Computed values

Cr1 Cu8 [No. 139]; MACE-MPA-0 (machine-learned potential); volume per atom: 12.4 Å3/atom
Ga1 In1 S1 Te1 [No. 164], ε_biax = -0.5% in the (0001) plane; BEEF-vdW; volume per atom: 30.6 Å3/atom
Hg2AlBiO6 [R3]; HSE06 hybrid DFT; volume per atom: 13.0 Å3/atom
GaSb [R-3m], +2% uniaxial strain along [0001]; AM05; volume per atom: 29.3 Å3/atom
Pt2 Se3 Te1 [No. 156]; optPBE-vdW; volume per atom: 23.0 Å3/atom
Hf2 O8 Pb1 Zr1 [No. 82]; r2SCAN meta-GGA; volume per atom: 11.6 Å3/atom
L21 NbRu₂Al, uniaxial strain ε = -1.6% along [001]; rMS-RPBEl; volume per atom: 14.5 Å3/atom [experiment: unstrained NbRu2Al (Fm-3m): volume = 14.43 Å³/atom (diffraction)]
Bi1 Nb1 Ti1 V1 [No. 139], ε_biax = +1% in the (100) plane; DFT (PBEsol); volume per atom: 17.9 Å3/atom
Al6 As1 P2 Sb3 [No. 12]; BEEF-vdW; volume per atom: 20.4 Å3/atom
Ca1 Rh2 Sn2 [No. 69]; rev-vdW-DF2; volume per atom: 22.5 Å3/atom
Al1 As3 Ga3 P1 [No. 25], uniaxial strain ε = -0.75% along [010]; r2SCAN meta-GGA; volume per atom: 22.1 Å3/atom
Al1 Lu3 [No. 221]; mBEEF; volume per atom: 24.0 Å3/atom
Se3 Sr2 [No. 109], at p = 3 GPa; HSE06 hybrid DFT; volume per atom: 26.5 Å3/atom
Ru1 Ta3 [No. 71]; PET-MAD-S 1.6 (machine-learned potential); volume per atom: 16.7 Å3/atom
Mg2Cd3S4Se [Imm2]; PET-MAD-S 1.6 (machine-learned potential); volume per atom: 24.9 Å3/atom
LaPt3P [P4mm]; PET-MAD-S 1.6 (machine-learned potential); volume per atom: 18.5 Å3/atom
P2S [P21/m]; r2SCAN+rVV10; volume per atom: 19.8 Å3/atom
Ba2 S6 Ti1 Zr1 [No. 225]; MACE-MPA-0 (machine-learned potential); volume per atom: 24.0 Å3/atom
LiSbF6 [Fm-3m]; r2SCAN meta-GGA; volume per atom: 14.9 Å3/atom
Nb2Ag [P4/nmm]; r2SCAN+SOC; volume per atom: 17.8 Å3/atom
Sn2ZrS4Se2 [P3m1]; rVV10; volume per atom: 24.5 Å3/atom
δ-AuSn, uniaxial strain ε = +0.5% along [0001]; GAM; volume per atom: 26.0 Å3/atom [experiment: unstrained AuSn (P63/mmc): volume = 22.35 Å³/atom (diffraction)]
Al1 C1 Zr6 [No. 148]; r2SCAN+D3(BJ); volume per atom: 20.1 Å3/atom
Ba2MgO3 [Immm]; rigid-ion Morse (force field); volume per atom: 16.8 Å3/atom